Calculated properties

Crystal, Space group, Case, experiment, Functional, Remark, Highest-frequency Γ mode without LO–TO splitting [1/cm]
Ru2Si, I4/mmm, on the lattice of Pt2Si, -, HISS, without LO-TO splitting, 366
AlAsSiSe, "P3m1, No. 156", -, -, optB88-vdW, without LO-TO splitting, 489
Ag4Al, Immm, -, -, DFT (r2SCAN), without LO-TO splitting, 210
β-PbO2, P42/mnm, -2.4% biaxial strain in the (100) plane, unstrained PbO2 (P42/mnm): highest zone-centre phonon 653 cm⁻¹ (Raman), vdW-DF3-opt1, without LO-TO splitting, 606
Cu2Ga2Ge, P-3m1, -, -, hybrid DFT (HSE06), without LO-TO splitting, 184
stannite Cu2ZnGeSe4, I-42m, -1.2% uniaxial strain along [100], -, DFT (PBEsol), without LO-TO splitting, 262
Pb5S3Se2, C2/m, -, -, DFT (r2SCAN), without LO-TO splitting, 203
Y3ZrO, Pm-3m, -, -, PET-OMAD-S (machine-learned potential), without LO-TO splitting, 357